{"formula": "CsSn₃As₃", "sg": "Pnma", "xc": "hybrid DFT (HSE06)", "formation energy [eV per atom]": -0.29}
{"formula": "ErHg", "sg": "Pm3̄m", "xc": "DFT (r2SCAN)", "remark": "4f moments left out", "magnetic moment [μ_B/atom]": 0.00}
{"formula": "Fe8Os8Al28Si3", "sg": "P2", "xc": "DFT (r2SCAN)", "maximum local magnetic moment [Bohr magnetons]": 0.84, "magnetisation μ0M [T]": 0.00, "magnitude of the spin polarisation P at the Fermi energy [%]": 0.00}
{"formula": "WReB4", "sg": "Pmma", "xc": "DFT (r2SCAN)", "magnetic moment [μ_B/atom]": 0.00}
{"formula": "La2NiO4", "sg": "P42/ncm", "xc": "r²SCAN+U", "maximum local magnetic moment [Bohr magnetons]": 1.61, "magnetisation μ0M [T]": 0.00, "E(lowest non-FM order) − E(FM) [meV per magnetic atom]": -118.9, "experiment": "ordered moment = 1.7 μB (for Ni, roughly)"}
{"formula": "BeGaNS", "sg": "Pca2₁", "xc": "HSE06 with spin-orbit coupling where it matters, over all directions", "electron band mass [m0]": 0.34}
{"formula": "Mg3ZnS4", "sg": "P-43m", "xc": "Boltzmann equation in r²SCAN", "fraction of the phonon thermal conductivity carried by interband tunneling at 300 K (r2SCAN BTE) [%]": 1.53, "ratio of largest to smallest principal lattice thermal conductivity at 300 K from the phonon Boltzmann equation at the r²SCAN level": 1.00, "lattice thermal conductivity along the least conductive direction at 300 K (r2SCAN) [W/m-K]": 17.7, "mean ratio of phonon line width to phonon frequency at 300 K (DFT-BTE, r2SCAN) [%]": 0.78, "direction-averaged lattice contribution to the thermal conductivity at 300 K from Boltzmann transport theory at the r2SCAN level [W/m-K]": 17.72}
{"formula": "SrCaN4", "sg": "P4/mmm", "xc": "G0W0 from r²SCAN", "Fermi-level band narrowing in r2SCAN-based single-shot GW [%]": -1, "occupied band width W_occ (G0W0 starting from r²SCAN) [eV]": 2.61, "quasiparticle renormalization factor Z at EF from G₀W₀ on top of r²SCAN": 0.58}
{"formula": "KCaWReO₈", "sg": "P2/c", "xc": "Boltzmann equation in the hybrid HSE06", "fractional contribution of the wave-like channel to κph at T = 300 K (BTE, HSE06 force constants) [%]": 50.38, "average phonon linewidth-to-frequency ratio at 300 K from the Boltzmann transport equation with HSE06 [%]": 7.09}
{"formula": "CoGa3", "sg": "P42/mnm", "xc": "DFT (r2SCAN)", "ratio of the second-largest to the largest principal plasma energy": 0.95, "solar-weighted absorptance of a planar surface [%]": 51, "visible light transmission (VLT) at 10 nm film thickness [%]": 21, "−ε1/ε2 at 532 nm": 0.00, "optical reflectivity at a wavelength of 532 nm [%]": 48, "ΔR between polarizations at 532 nm [points]": 4}
{"formula": "TiVTc₄(203) slab", "sg": "P4/mmm", "xc": "DFT-PBEsol", "surface energy σ [J/m2]": 3.24}
{"formula": "RbMg₃AuTe₄", "sg": "R3̄m", "xc": "HSEsol", "calculated Eg (direct) [eV]": 2.34, "calculated Eg (with SOC) [eV]": 2.05, "mass density [g/cm3]": 4.63, "energy relative to competing phases [meV per atom]": 19}
{"formula": "CdIn₂SnP₄", "sg": "P4̄2m", "case": "temperature: 300", "xc": "Boltzmann equation in PET-MAD, on a structure that the potential relaxed and DFT didn't", "coherence fraction κC/κL at 300 K (MLIP, BTE) [%]": 0.18, "four-phonon scattering fraction for heat-carrying phonons at 300 K (BTE, MLIP) [%]": 21.5, "Λ at κ_cum/κL = 0.5 (MLP-based phonon BTE, 300 K) [nm]": 364.1, "MLIP lattice thermal conductivity in the a direction at 300 K from the phonon BTE [W/m-K]": 27.39, "phononic thermal conductivity κph parallel to the crystallographic b axis at 300 K from the BTE with a machine learning potential (MLP) [W/m-K]": 27.39, "c-axis κ_lat at 300 K from Boltzmann transport with a machine-learned force field [W/m-K]": 28.69}
{"formula": "MgNbB₄(001) slab", "sg": "Pmmm", "xc": "DFT (r2SCAN)", "electron work function [eV]": 3.73}
{"formula": "YTaRu₃OsSn₂", "sg": "Pmm2", "xc": "hybrid DFT (HSE06)", "calculated Eg (direct) [eV]": 0.49}
{"formula": "Y₂VO₅", "sg": "Pnma", "xc": "DFT (r2SCAN)", "maximum local magnetic moment [Bohr magnetons]": 0.71, "magnetisation μ0M [T]": 0.00, "E(lowest non-FM order) − E(FM) [meV per magnetic atom]": -4}